Simulation summary

DFT-PBEsol gives Sr3Ga2Cu2O5Se2 (I4/mmm) (+1% uniaxial deformation along [100]) a V/N of 14.8 Å³/atom.
r2SCAN+D3(BJ) predicts that ordered Ga0.75Al0.25Se0.625S0.375 (P3m1) has a V/N of 23.4 Å³/atom.
DFT-r2SCAN gives perovskite-type Mn4C (Pm-3m) (+2.4% uniaxial strain along [001]) (remark: doubtful) a V/N of 12.4 Å³/atom.
DFT-HSE06 gives ordered MgS0.2Se0.2Te0.6 (R3m) (-2.4% uniaxial deformation along [1-100]) a V/N of 29.5 Å³/atom.
DFT-PBEsol predicts that ordered HfS0.5Se0.5Te (Pmm2) (at 0.5 GPa) has a V/N of 27.1 Å³/atom.
r2SCAN+D3(BJ) gives C10H10O2S2 (C2/c) (-0.75% (010) biaxial strain) a V/N of 10.1 Å³/atom. Experiment gives unstrained C10H10O2S2 (C2/c) a volume of 10.54 Å³/atom (153 K, diffraction).
DFT-r2SCAN gives Pb2Zn3Se5 (R3m) (at 3 GPa) a V/N of 26.6 Å³/atom.
DFT-HSE06 gives CsVCl6 (C2/m) a V/N of 33.6 Å³/atom.
DFT (LDA) predicts that Cu2ZnSiS2Se2 (Fmm2) (at 8 GPa) has a V/N of 17.6 Å³/atom.
CHGNet 0.3.0 (machine-learned potential) gives CuAuBi2Te6 (Cm) (remark: doubtful: it relaxed to a cell whose proportions differ from the given one's by over 8%) a V/N of 32.6 Å³/atom.
HISS predicts that Ni8B3C (P422) (-1.2% (110) biaxial strain) has a V/N of 8.2 Å³/atom.
r2SCAN+D3(BJ) gives Sc2S2Se (R-3m) a V/N of 22.3 Å³/atom.
DFT-PBEsol predicts that Pb4SO7 (R3) has a V/N of 13.8 Å³/atom.
DFT-r2SCAN predicts that YLuO3 (R-3c) has a V/N of 14.0 Å³/atom.
PET-MAD-S 1.6 (machine-learned potential) gives MgAl2Nb6C3 (Cc) a V/N of 14.9 Å³/atom.
DFT-PBEsol predicts that Ir3PtCu (R3m) (at 2.5 GPa) has a V/N of 13.7 Å³/atom.
MACE-MPA-0 (machine-learned potential) gives Li2RuO3 (C2/m) (C2 order with 50% unlike pairs) (remark: doubtful: it relaxed to a cell whose proportions differ from the given one's by over 8%) a V/N of 9.4 Å³/atom.
DFT-HSE06 predicts that BePbN2 (I-42d) has a V/N of 11.7 Å³/atom.
DFT-r2SCAN predicts that Sc4PtInAlGa (R3m) has a V/N of 19.7 Å³/atom.
PET-OMat-S (machine-learned potential) predicts that Mo2CuAl2Ga (I4/mmm) has a V/N of 15.1 Å³/atom.
MACE-MPA-0 (machine-learned potential) gives Co2S3 (R-3c) a V/N of 14.2 Å³/atom.
DFT-r2SCAN predicts that Ni5In (Cmmm) (magnetic moments reversed on every other (100) plane) has a V/N of 11.9 Å³/atom.
PET-OMat-S (machine-learned potential) predicts that Mo2CrRuN4 (P3m1) (P3m1 site ordering, fraction of unlike pairs = 4%) has a V/N of 9.8 Å³/atom.
DFT-PBEsol gives Y4BiSbS4 (P4/mmm) a V/N of 26.1 Å³/atom.
optB88-vdW predicts that Se (elemental selenium) (Cmme) (at 1.5 GPa) has a V/N of 28.3 Å³/atom. Experiment gives Se (P21/c) at ambient pressure a volume of 30.28 Å³/atom (diffraction).
DFT-r2SCAN gives Co8P8Te5Se3 (P1) (-2% biaxial strain in the (001) plane) a V/N of 15.6 Å³/atom.
AM05 gives ordered Sn0.5Si0.5O2 (Cmmm) a V/N of 10.2 Å³/atom.
DFT (LDA) predicts that NiAs-type MgTe (P63/mmc) (+1.5% biaxial strain in the (0001) plane) has a V/N of 26.1 Å³/atom. Measurements on unstrained MgTe (P63mc) find a volume of 32.42 Å³/atom (diffraction).
DFT (LDA) gives FeSi2C6P6 (P-31m) a V/N of 16.7 Å³/atom.
DFT-r2SCAN gives Ba7In3O2 (Cmmm) a V/N of 33.5 Å³/atom.
DFT-PBEsol gives Cu2AuIn4 (C2/m) a V/N of 20.2 Å³/atom.
PET-OMat-S (machine-learned potential) predicts that ZnIn4Sb4S (R3m) has a V/N of 33.7 Å³/atom.